First-principles data

Calculations on CsRbMgSe2 [I-4m2] with HSE12 yield a theoretical E<sub>g</sub> (direct) of 2.430 eV and a median photon energy hν for optical transitions of 6.010 eV.
Calculations on In2B3N5 [I-4m2] (at 2 GPa) with HSE06 yield a theoretical E<sub>g</sub> (direct) of 1.804 eV.
When BN (hexagonal layered, P63/mmc) is measured, the smallest direct gap is 6.36 eV (film, 300 K, photocurrent excitation spectroscopy). Calculations on r-BN [R3m] (+1.5% biaxial strain in the (0001) plane) with rev-vdW-DF2 yield a theoretical E<sub>g</sub> (direct) of 4.542 eV.
Calculations on ordered PbS<sub>0.8</sub>Te<sub>0.2</sub> [No. 166] (+2% biaxial strain in the (11-20) plane, other dimensions held) with SOGGA yield a theoretical E<sub>g</sub> (direct) of 0.488 eV.
Calculations on AsB<sub>2</sub>P [No. 115] (+0.75% biaxial strain in the (100) plane) with TASK yield a theoretical E<sub>g</sub> (direct) of 1.542 eV.
With HISS, we obtain for Ag<sub>2</sub>O<sub>7</sub>P<sub>2</sub> [No. 12] (+3.38% shear strain between [001] and [010]) a theoretical E<sub>g</sub> (direct) of 0.764 eV, a strain-induced change in total energy of 2.076 meV atom⁻¹ and a shear stress component of 1.550 GPa.
In the lab, AlN (F-43m) shows a smallest direct gap of 5.93 eV (film, spectroscopic ellipsometry). Calculations on 3C-AlN (+2% biaxial strain in the (001) plane, other dimensions held) with evGW0@r2SCAN yield a theoretical E<sub>g</sub> (direct) of 5.968 eV.
Calculations on Al<sub>4</sub>AsP<sub>2</sub>Sb [No. 38] (+0.75% biaxial strain in the (001) plane) with HSE06 yield a theoretical E<sub>g</sub> (direct) of 1.286 eV.
In experiments on AgCd2GaSe4 (Pmn21), the band gap is 1.7 eV (293 K, optical absorption edge). Calculations on AgCd<sub>2</sub>GaSe<sub>4</sub> [No. 121] with HSE06 yield a theoretical E<sub>g</sub> (direct) of 1.429 eV.
Calculations on As<sub>2</sub>CsK<sub>2</sub>Rb<sub>3</sub> [No. 156] (-2% uniaxial strain along [0001]) with PBEsol (remark: doubtful: the gap is so narrow that the bands may be crossed or inverted) yield a theoretical E<sub>g</sub> (direct) of 0.189 eV.
Experimentally, GaInO4Zn (R-3m) at ambient pressure has a band gap of 3.27 eV (powder, optical gap). Calculations on GaInO<sub>4</sub>Zn [No. 160] (at 2.5 GPa) with MS-B86bl yield a theoretical E<sub>g</sub> (direct) of 1.495 eV.
Calculations on K2CaCd2Te4 [C2/m] with r2SCANh yield a theoretical E<sub>g</sub> (direct) of 2.274 eV.
With HISS, we obtain for ordered Sn<sub>0.125</sub>Ge<sub>0.25</sub>Si<sub>0.625</sub> [No. 160] a theoretical E<sub>g</sub> (direct) of 1.233 eV.
Calculations on Ga<sub>2</sub>La<sub>2</sub>Se<sub>3</sub>Te [No. 6] with PBEsol yield a theoretical E<sub>g</sub> (direct) of 0.842 eV.
With HSE06, we obtain for Ag<sub>2</sub>CdHfSe<sub>2</sub>Te<sub>2</sub> [No. 42] a theoretical E<sub>g</sub> (direct) of 1.710 eV.
With RS-DDH, we obtain for ordered Hf<sub>0.75</sub>Ti<sub>0.25</sub>O<sub>2</sub> [No. 12] (-0.8% biaxial strain in the (001) plane) a theoretical E<sub>g</sub> (direct) of 4.551 eV.
With HISS, we obtain for ordered Mg<sub>0.5</sub>Hg<sub>0.5</sub>S [No. 31] a theoretical E<sub>g</sub> (direct) of 3.413 eV, a m<sub>h</sub>* (harmonic average over directions) of 0.891 m₀, an arithmetic mean of the Voigt and Reuss shear moduli of 13.37 GPa, a VRH-averaged elastic modulus E of 36.12 GPa, a ν (Hill average) of 0.351 and a longitudinal sound velocity v<sub>l</sub> (polycrystalline) of 3.295 km s⁻¹.
With GLLB-SC, we obtain for BaP<sub>2</sub>SrZn [No. 36] a theoretical E<sub>g</sub> (direct) of 1.702 eV.
With GLLB-SC, we obtain for Ba<sub>2</sub>CCl<sub>2</sub>N<sub>2</sub> [No. 12] (on the lattice of Sr2CN2Cl2) a theoretical E<sub>g</sub> (direct) of 7.248 eV.
With evGW@r2SCAN, we obtain for InScSe<sub>2</sub> [No. 194] (+2% biaxial strain in the (0001) plane) a theoretical E<sub>g</sub> (direct) of 2.502 eV.
Calculations on Si2CN4 [Aea2] with HSE06 yield a theoretical E<sub>g</sub> (direct) of 5.826 eV.
With HSE06, we obtain for C<sub>2</sub>Sr [No. 12] a theoretical E<sub>g</sub> (direct) of 3.941 eV.
With HSE06, we obtain for Mg<sub>2</sub>SSe<sub>3</sub>Sn<sub>2</sub> [No. 25] a theoretical E<sub>g</sub> (direct) of 1.438 eV.
Calculations on PbGe2Si2 [R3m] (on the lattice of SnGe2Si2) with HISS (remark: doubtful) yield a theoretical E<sub>g</sub> (direct) of 0.346 eV.
Calculations on CdF<sub>6</sub>Pb [No. 148] (-1.5% biaxial strain in the (0001) plane) with PBEsol yield a theoretical E<sub>g</sub> (direct) of 2.356 eV.
Calculations on In4Sb3P [Cm] (on the lattice of In4As3P) with B1WC yield a theoretical E<sub>g</sub> (direct) of 0.982 eV.
Calculations on AsCaCs [No. 129] with PBEsol yield a theoretical E<sub>g</sub> (direct) of 1.722 eV.
With HSE06, we obtain for As<sub>6</sub>Ga<sub>5</sub>In [No. 157] (-1.5% uniaxial strain along [11-20]) a theoretical E<sub>g</sub> (direct) of 0.983 eV, a strain-induced change in total energy of 1.916 meV atom⁻¹ and an axial stress under uniaxial loading (tensile positive) of -1.718 GPa.
Calculations on La<sub>5</sub>NaS<sub>8</sub> [No. 82] with B1WC yield a theoretical E<sub>g</sub> (direct) of 2.902 eV.
With r2SCAN, we obtain for F<sub>6</sub>HgLi<sub>2</sub>Mg [No. 146] a theoretical E<sub>g</sub> (direct) of 3.678 eV.
With PBEsol, we obtain for CN<sub>2</sub>Zn [No. 122] (-1.5% uniaxial strain along [110], other dimensions held) a theoretical E<sub>g</sub> (direct) of 3.884 eV.
As measured, unstrained ZnS (zincblende, F-43m) has a band gap of 3.66 eV (300 K). Calculations on ZnS [R3m] (on the lattice of ZnSe) with HSE06 yield a theoretical E<sub>g</sub> (direct) of 2.713 eV.